Calculated properties

Calculations on Ge2LaNbO6 in R3 with r²SCAN+rVV10 (remark: doubtful) yield an electron effective mass of 2.93 m_0.
Calculations on K2BaSnI6 in R3 (+0.8% uniaxial strain parallel to [11-20]) with MACE-MPA-0 (machine-learned potential) (remark: without LO-TO splitting) yield a maximum zone-center phonon frequency (no LO-TO splitting) of 100 1/cm.
Calculations on CoNiSn4 in P4/mmm with DFT-r2SCAN yield an atomic volume of 19.6 Å^3/atom.
With DFT-PBEsol, we obtain for In2AlGaSe4 in C2 (remark: doubtful: the gap is so narrow that the bands may be inverted) an electron effective mass of 0.31 m_0.
With SOGGA, we obtain for Nb3P2 in P4/mbm a formation enthalpy of -0.91 eV/atom.
With PET-OMAD-S (machine-learned potential), we obtain for KAu2 in Imma a formation enthalpy of -0.10 eV/atom.
Calculations on hcp Fe in P63/mmc with vdW-DF-cx (remark: without LO-TO splitting) yield a maximum zone-center phonon frequency (no LO-TO splitting) of 341 1/cm.
Calculations on HgZnTe2 in R3m with DFT-HSE06 yield a computed band-gap energy of 0.68 eV.
With TM, we obtain for Na2TiCrTe4 in P2/m a magnetic moment of 0.50 μB per atom.
Calculations on wurtzite CdO in P63mc with DFT-PBEsol (remark: without LO-TO splitting) yield a maximum zone-center phonon frequency (no LO-TO splitting) of 436 1/cm. In experiments on CdO (rocksalt, Fm-3m), the highest zone-centre phonon is 262 cm⁻¹ (infrared measurements).
Calculations on KBiSTe in R3m with DFT (LDA) yield a formation enthalpy of -0.81 eV/atom.
With PET-OMAD-S (machine-learned potential), we obtain for Al4BP5 in R3m a formation enthalpy of -0.38 eV/atom.